ordered Si0.5Sn0.25Ge0.25 in P-4m2, #115; r²SCAN; bulk modulus K 72 GPa
rock-salt HfC in Fm-3m, #225; PET-OMAD-S (machine-learned potential); bulk modulus K 227 GPa; vs measured: bulk modulus = 241 GPa (298 K)
B2 VRu in Pm-3m, #221; GGA-PBEsol; bulk modulus K 281 GPa
Mg3SeTe2 in P-3m1; GGA-PBEsol; bulk modulus K 54 GPa
NbMo3 in Cmmm, #65; SevenNet-l3i5 (machine-learned potential); bulk modulus K 243 GPa
rock-salt CrN; MACE-MPA-0 (machine-learned potential) (remark: not the ground state); bulk modulus K 145 GPa; vs measured: bulk modulus = 257 GPa (powder, 300 K, synchrotron X-ray diffraction in a large-volume press)
Ba3Zr2O7 in I4/mmm, #139; rigid-ion Morse (force field); bulk modulus K 131 GPa
MgZn2S2Se in P3m1, #156; GGA-PBEsol; bulk modulus K 66 GPa
HfMn6Sn4Ge2 in P6/mmm; PET-OMat-S (machine-learned potential); bulk modulus K 100 GPa
rock-salt CdTe; PET-OMat-S (machine-learned potential); bulk modulus K 42 GPa; vs measured: bulk modulus = 68.7 GPa (6-coordinate, high-pressure phase)
LiAsI4 in C2/m, #12; PBE+D3(BJ); bulk modulus K 17 GPa
wurtzite HgTe in P6_3mc, #186; r²SCAN; bulk modulus K 40 GPa; vs measured: HgTe (F-43m): bulk modulus = 45.5 GPa